Computed values

Task: estimate the DFT-r2SCAN result for Ra2YB2O6Cl (P2_1/m, no. 11).
Answer: average volume per atom 16.8 Å³ per atom

Q: What does DFT-r2SCAN give for Ag2CsF6 (R-3, no. 148)?
A: The average volume per atom is 18.0 Å³ per atom.

Q: What does r2SCAN+rVV10 give for GaC4N2H4I3 (P-1)?
A: The average volume per atom is 19.1 Å³ per atom.
In experiments on it, the volume is 19.56 Å³/atom (123 K, diffraction).

Q: What does r2SCAN+U give for PuNiAgO6 (P-31c, no. 163)?
A: The average volume per atom is 12.1 Å³ per atom.

Task: estimate the DFT-r2SCAN result for AlGa2Hf (I-4m2, no. 119).
Answer: average volume per atom 16.8 Å³ per atom

Q: What does DFT-r2SCAN give for Y2Ti2Co15 (R-3m)?
A: The average volume per atom is 13.0 Å³ per atom.

Q: What does DFT-r2SCAN give for MgBiSrBaO6 (F-43m, no. 216)?
A: The average volume per atom is 14.1 Å³ per atom.

Task: estimate the DFT-r2SCAN result for LuNa2F6 (P1, no. 1).
Answer: average volume per atom 11.9 Å³ per atom

Q: What does DFT-r2SCAN give for CsCaP3O9 (Pnma)?
A: The average volume per atom is 17.2 Å³ per atom.
In experiments on CsCaP3O9 (Pnma), the volume is 16.98 Å³/atom (293 K, diffraction).

Q: What does DFT-r2SCAN give for ordered BaSn0.5Ge0.5 (P2_1/m, no. 11)?
A: The average volume per atom is 36.6 Å³ per atom.

Q: What does DFT-r2SCAN give for Rh2V5Ta (P-4m2, no. 115)?
A: The average volume per atom is 14.0 Å³ per atom.

Q: What does DFT-r2SCAN give for Sc3Zr (P63/mmc)?
A: The average volume per atom is 24.3 Å³ per atom.

Q: What does DFT-r2SCAN give for Al2NiV (P4/mmm, no. 123)?
A: The average volume per atom is 13.2 Å³ per atom.

Q: What does r2SCAN+U+rVV10 give for NiCu2K3Br9 (P-3m1, no. 164)?
A: The average volume per atom is 26.3 Å³ per atom.

Task: estimate the DFT-r2SCAN result for EuHfAs2O8 (C2, no. 5).
Answer: average volume per atom 14.7 Å³ per atom

Q: What does r2SCAN+rVV10 give for BiY2P (R-3m, no. 166)?
A: The average volume per atom is 26.6 Å³ per atom.